Computed values

When zinc-blende AlN is calculated with PBEsol, the calculated minimum direct band gap is 4.032 eV. Measurements on AlN (F-43m) find a smallest direct gap of 5.93 eV (film, spectroscopic ellipsometry).

We ran EAM (force field) on Ni5Al2 (R-3m) and found that its average volume per atom is 12 A^3/atom.

We ran r2SCAN on MoSi2-type HfPd2 and found that its min. optical phonon freq. at Γ (imag. as negative) is 133.0 cm-1.

When Zr4AgGa (I422) is calculated with PBEsol, the C33 is 162.1 GPa, the C44 is 31.59 GPa, the Poisson's ratio (Hill) is 0.368, the polycrystalline longitudinal sound velocity is 4.634 km s⁻¹, the aggregate shear-wave velocity V_S is 2.118 km s⁻¹ and the Θ_D (elastic) is 261.4 K.

When In6Bi3Te2Se (C2/m) is calculated with HSE06, the calculated E_gap is 0.0 eV.

When LaPd2Ga (R-3m) is calculated with LDA+SOC, the electronic density of states near the Fermi level (within about 0.2 eV) is 0.572 states/eV per atom and the average v_F is 5.196 10⁵ m/s.

When Cu2TeI2Br4 (P-1) is calculated with r²SCAN+D3(BJ), the average volume per atom is 31 A^3/atom.

We ran r²SCAN+rVV10 on NiFBr (P21/m) and found that its average volume per atom is 18 A^3/atom.

When Y2ZrNiCu2Al3 (Amm2) is calculated with r2SCAN, the formation enthalpy is -0.5 eV atom⁻¹.

We ran Stillinger-Weber (force field) on CdHgZn4Se2Te4 (C2) and found that its aggregate shear-wave velocity V_S is 1.884 km s⁻¹ and its Θ_D (elastic) is 206.6 K.

When AlCo3Pt2 (P2/m) is calculated with PET-OMat-S (machine-learned potential), the G_VRH is 83.66 GPa, the E_Hill is 215.5 GPa, the Poisson's ratio (Hill) is 0.288, the polycrystalline longitudinal sound velocity is 4.710 km s⁻¹, the aggregate shear-wave velocity V_S is 2.570 km s⁻¹ and the Θ_D (elastic) is 363.1 K.

When CaMg2H6 (P4/mmm) is calculated with PBEsol, the hole effective mass m_h* harmonically averaged over directions is 0.530 m0, the G_VRH is 24.23 GPa, the E_Hill is 61.62 GPa, the C11 is 88.35 GPa and the C12 is 7.60 GPa.

When TaNi2B2 (I4/mmm) (at the lattice parameters of HfNi2B2) is calculated with PBEsol, the ρ(300 K) is 17 μΩ cm.

We ran HSEsol on B2 NiAl (Pm-3m) (remark: without LO-TO splitting) and found that its top zone-centre optical mode is 301 cm-1.

When ordered Sn0.6Si0.3Ge0.1 (R3m) is calculated with HSE06, the average volume per atom is 29 A^3/atom.

When VSiC2 (R3m) is calculated with PBEsol+DMFT, the largest lasting magnetic moment of any d shell in the paramagnetic regime is 0.205 Bohr magnetons, the largest instantaneous d-shell magnetic moment is 1.695 Bohr magnetons and the quasiparticle mass enhancement is 1.196.

When Mg2ZnCu2O5 (Imm2) is calculated with PBEsol, the calculated E_gap is 0.0 eV.

We ran SevenNet-l3i5 (machine-learned potential) on LiLuNiSn (F-43m) ((001) biaxial strain, ε = +1%) and found that its min. optical phonon freq. at Γ (imag. as negative) is 113.1 cm-1.

When Ag3B (P6322) (at the lattice parameters of Pd3B) is calculated with LDA (VWN), the electronic density of states near the Fermi level (within about 0.2 eV) is 0.193 states/eV per atom.

When LaZrN2I (P21/m) (at p = 2 GPa) is calculated with HSE06, the unit cell dimension a is 7.496 Å, the length of lattice vector b is 4.249 Å, the unit cell dimension c is 7.775 Å, the crystallographic density D_x is 5.620 g cm⁻³, the mean nearest-neighbour distance is 2.301 Å and the mean distance between the zirconium site and the 4 closest atoms is 2.104 Å.

When CsCl-type LaAg (Pm-3m) is calculated with BEEF-vdW, the average volume per atom is 29 A^3/atom. Experimentally, LaAg (Pm-3m) has a volume of 26.58 Å³/atom (diffraction).

We ran HSE06 on ordered Al0.25Ga0.75P (P3m1) (sheared by +5.4% between the [0001] and [1-100] axes) and found that its calculated minimum direct band gap is 2.196 eV, its strain energy per atom is 8.279 meV atom⁻¹ and its τ_shear is 2.395 GPa.

When SbCrF6 (R-3) is calculated with PET-OMat-S (machine-learned potential) (remark: doubtful: it relaxed to a cell whose proportions differ from the given one's by over 8%), the average volume per atom is 17 A^3/atom.

We ran PBEsol on RuPtGaAl (F-43m) and found that its B_0 is 218 GPa.